Simulation summary

* Ni1 O6 P2 [C2/m], at the lattice parameters of NiV2O6: DFT-HSE06 magnetic moment per atom 0.2 μB/atom
* L12-ordered CoPt3, (001) plane strained biaxially by -3%: DFT (LDA) magnetic moment per atom 0.7 μB/atom [experiment: unstrained Co0.25Pt0.75 (Pm-3m): saturation moment per atom = 0.61 μB]
* Mn1 O3 Pb2 [Immm]: rMS-RPBEl (remark: not the ground state) magnetic moment per atom 0.6 μB/atom
* Co2 Cr1 In1 [Fm-3m], at the lattice parameters of TiCo2In: PBEsol+SOC magnetic moment per atom 0.8 μB/atom [experiment: unstrained Co2 Cr1 In1 (Fm-3m): saturation moment per atom = 0.295 μB (at 4.2 or 5 K)]
* Au2 Mg1 Mn1 N2 Ni4 [I4/mmm], (100) plane strained biaxially by -3%: DFT-HSE06 (remark: not the ground state) magnetic moment per atom 0.6 μB/atom
* O6 Pb1 Ru1 Te1 [P312], (0001) plane strained biaxially by -1%: DFT-HSE06 magnetic moment per atom 0.2 μB/atom
* Al1 Ni3 Pt4 [I4/mmm]: DFT-HSE06 magnetic moment per atom 0.5 μB/atom
* Ca5 O6 V1 [C2/m]: AM05 (remark: not the ground state) magnetic moment per atom 0.2 μB/atom
* Mn1 Ni5 [Cmmm]: vdW-DF-C09 magnetic moment per atom 1.0 μB/atom
* Li3 O4 U1 [I4/mmm]: PBEsol+U magnetic moment per atom 0.1 μB/atom
* RuTiAl [I4mm], +4.5% shear strain between [110] and [001]: DFT-PBEsol magnetic moment per atom 0.1 μB/atom
* Co1 Ga1 Mn2 [F-43m], +2.4% (111) biaxial strain, out-of-plane dimension fixed: DFT (LDA) magnetic moment per atom 2.0 μB/atom [experiment: unstrained Co1 Ga1 Mn2 (F-43m): saturation moment per atom = 0.525 μB (5 K, magnetometry)]
* F6 Mn1 Pt1 [R-3], ε_[11-20] = +2%, uniaxial: DFT-r2SCAN magnetic moment per atom 0.0 μB/atom
* Al1 C1 Ga1 La1 Mn2 [P4mm]: PBEsol+SOC magnetic moment per atom 0.3 μB/atom
* Co1 Cu1 Pd8 [Cmmm]: DFT-HSE06 magnetic moment per atom 0.5 μB/atom
* RuSeF [P3m1], on the lattice of RuSF: r2SCAN-L magnetic moment per atom 0.3 μB/atom